DFT results

3C-silicon carbide was studied in GW (G₀W₀@PBE), where its calculated electronic band gap equals 2.22 eV. Measurements on SiC (F-43m) find a band gap of 2.39 eV (3C, 298 K). ZnSiN2 [R3m] (-1.5% biaxial strain in the (0001) plane) was studied in DFT-PBEsol, where its unit-cell parameter a equals 3.010 Å, its unit-cell parameter c equals 15.60 Å, its density equals 4.944 g cm⁻³, its average nearest-neighbor distance equals 1.768 Å, its shortest center-to-vertex distance in the N coordination polyhedron equals 1.647 Å and its maximum first-shell N–neighbour separation r<sub>max</sub> equals 2.082 Å. CaCAs2 [R-3m] was studied in DFT-PBEsol (remark: doubtful), where its static relative permittivity equals 21.7. Within vdW-DF2, NaTl-type LiGa ((001) biaxial strain, ε = -2%) (remark: without LO-TO splitting) is found to have a highest-frequency Γ mode without LO–TO splitting of 295 cm⁻¹. hexagonal MoSb [P-6m2] was studied in WC, where its density of states N(E) averaged over approximately E<sub>F</sub> ± 0.2 eV equals 0.487 states/eV per atom and its mean Fermi speed equals 5.197 10⁵ m/s. Within DFT-PBEsol, B2 ZrZn is found to have a compression modulus of 119 GPa. Within PET-OMat-S (machine-learned potential), rhombohedral AlBAs<sub>2</sub> [R3m] (under 5 GPa) is found to have a Tr(κ<sub>L</sub>)/3 at 300 K of 59.33 W m-1 K-1, a phonon thermal conductivity κ<sub>ph</sub> in the plane normal to c at 300 K of 62.37 W m-1 K-1, a phonon thermal conductivity along the c-axis at 300 K of 53.26 W m-1 K-1 and an orientation-averaged phonon thermal conductivity at 300 K for isotopically pure material of 59.85 W m-1 K-1. Within GLLB-SC, wurtzite ZnO [P63mc] (+3.6% biaxial strain in the (0001) plane) is found to have a hole conductivity effective mass (directional harmonic mean) of 0.747 mₑ. In experiments on unstrained ZnO (P63mc), the hole mass is 0.59 m_e (overall value). Within DFT (r2SCAN), CsCl-type PdIn is found to have a phonon-limited in-plane resistivity ρ<sub>ab</sub> at 300 K of 10.29 μΩ-cm, a 300 K lattice-scattering resistivity along c of 10.25 μΩ-cm, an electron-phonon mass enhancement parameter λ of 0.477 and an electron MFP at 300 K of 9.753 nm. rock-salt lanthanum monosulfide [Fm-3m] ((001) biaxial strain, ε = -1.6%) was studied in DFT-PBE, where its ρλ perpendicular to the c-axis equals 10.82 10⁻¹⁶ Ω m², its ρλ figure of merit for c-axis transport equals 11.59 10⁻¹⁶ Ω m², its E<sub>strained</sub> − E<sub>unstrained</sub> equals 9.525 meV/atom and its average in-plane normal stress (+ tensile, − compressive) equals -3.803 GPa. Within PBE+D3, 4H-ZnS [P63mc] is found to have a hole conductivity effective mass (directional harmonic mean) of 0.400 mₑ. In experiments on ZnS (phase not stated), the hole mass is 0.58 m_e. B3 beryllium selenide (under 20 GPa) was studied in DFT (LDA) (remark: without LO-TO splitting), where its highest-frequency Γ mode without LO–TO splitting equals 651 cm⁻¹. In experiments on BeSe (F-43m), the highest zone-centre phonon is 501 cm⁻¹ (film, Raman scattering). half-Heusler TiPtGe (under 12 GPa) was studied in PET-OMAD-S (machine-learned potential), where its Hill shear modulus equals 64.06 GPa, its E<sub>Hill</sub> equals 174.9 GPa, its elastic tensor component C<sub>11</sub> equals 271.3 GPa, its elastic tensor component C<sub>12</sub> equals 188.4 GPa, its elastic tensor component C<sub>44</sub> equals 85.72 GPa and its Poisson's ratio ν<sub>H</sub> in the Hill approximation equals 0.365. B2 MgAu [Pm-3m] (-2.4% strain along the [001] axis, no transverse cell relaxation) was studied in EAM (force field), where its lowest Γ-point phonon frequency excluding acoustic modes (imaginary reported as negative) equals 262.2 cm⁻¹. cristobalite-like boron phosphate ((001) biaxial strain, ε = +1%) was studied in DFT (LDA) (remark: doubtful), where its hole conductivity effective mass (directional harmonic mean) equals 2.344 mₑ. 2H-YCuO<sub>2</sub> [P6<sub>3</sub>/mmc] was studied in DFT (LDA), where its elastic tensor component C<sub>33</sub> equals 307.8 GPa, its elastic tensor component C<sub>44</sub> equals 12.58 GPa and its Poisson's ratio ν<sub>H</sub> in the Hill approximation equals 0.382. Au2PdSn [P-6m2] was studied in DFT (r2SCAN), where its density of states N(E) averaged over approximately E<sub>F</sub> ± 0.2 eV equals 0.447 states/eV per atom and its mean Fermi speed equals 7.545 10⁵ m/s. Within DFT-PBE, orthorhombic TaMo [Cmmm] (lattice fixed to that of WMo) is found to have a density of states N(E) averaged over approximately E<sub>F</sub> ± 0.2 eV of 0.635 states/eV per atom and a mean Fermi speed of 7.160 10⁵ m/s. Mg2SiGeO6 [R3] was studied in rigid-ion Morse (force field), where its Hill shear modulus equals 88.37 GPa, its E<sub>Hill</sub> equals 230.2 GPa, its highest Gamma-point phonon wavenumber of the calculated cell equals 892.4 cm⁻¹, its MgGeO<sub>3</sub>–MgSiO<sub>3</sub> mixing energy (R-3 endmembers as reference) equals 7.885 meV/atom, its Poisson's ratio ν<sub>H</sub> in the Hill approximation equals 0.302 and its longitudinal wave velocity of the polycrystalline aggregate equals 8.563 km s⁻¹. CsBiSe2 [R-3m] (on the lattice of TlBiSe2) was studied in vdW-DF-C09, where its hole conductivity effective mass (directional harmonic mean) equals 0.591 mₑ. Within PET-OMAD-S (machine-learned potential), CuS2 [Pa-3] is found to have a ΔE<sub>f</sub> of -0.20 eV per atom. Within DFT-PBE, cubic cesium calcium hydride [Pm-3m] is found to have an electron band mass of 0.47 mₑ. tetragonal Al<sub>2</sub>PAs [P-4m2] was studied in PET-OMAD-S (machine-learned potential) (remark: without LO-TO splitting), where its highest-frequency Γ mode without LO–TO splitting equals 437 cm⁻¹. Within DFT-PBEsol, vacancy-ordered double perovskite rubidium hexachlorostannate (remark: doubtful) is found to have a hole conductivity effective mass (directional harmonic mean) of 1.442 mₑ. half-Heusler MgCuSb was studied in DFT-PBEsol, where its average volume per atom equals 19.5 Å³/atom. Experiment gives it a volume of 19.55 Å³/atom (diffraction). Within DFT-PBEsol, B2NAs [P-4m2] (+2% biaxial strain in the (001) plane) is found to have a θ<sub>D</sub>^el of 894.5 K. trigonal In<sub>2</sub>GaN<sub>3</sub> [P-3m1] ((0001) biaxial strain, ε = +1%) was studied in DFT-PBEsol, where its unit-cell parameter a equals 3.216 Å, its unit-cell parameter c equals 7.789 Å, its density equals 8.124 g cm⁻³, its average nearest-neighbor distance equals 2.244 Å, its shortest center-to-vertex distance in the Ga coordination polyhedron equals 2.189 Å and its maximum first-shell Ga–neighbour separation r<sub>max</sub> equals 2.189 Å. trigonal WSiC<sub>2</sub> [P3m1] was studied in r2SCAN+D3(BJ)-ATM, where its density of states N(E) averaged over approximately E<sub>F</sub> ± 0.2 eV equals 0.342 states/eV per atom. kotulskite (PdTe) [P63/mmc] (-1.2% uniaxial strain along [0001]) was studied in DFT (r2SCAN), where its ρλ perpendicular to the c-axis equals 12.16 10⁻¹⁶ Ω m², its ρλ figure of merit for c-axis transport equals 6.989 10⁻¹⁶ Ω m², its E<sub>strained</sub> − E<sub>unstrained</sub> equals 1.013 meV/atom and its uniaxial tensile stress (negative in compression) equals -1.235 GPa. hexagonal LiBaAs [P-6m2] (under 1 GPa) was studied in GW (G₀W₀@PBE), where its calculated electronic band gap equals 1.12 eV. α-nickel monosulfide was studied in DFT-PBE, where its density of states N(E) averaged over approximately E<sub>F</sub> ± 0.2 eV equals 0.687 states/eV per atom and its mean Fermi speed equals 3.221 10⁵ m/s. Li2O [Fm-3m] (-1% biaxial strain in the (001) plane) was studied in DFT-PBE, where its calculated E<sub>g</sub> (direct) equals 5.009 eV.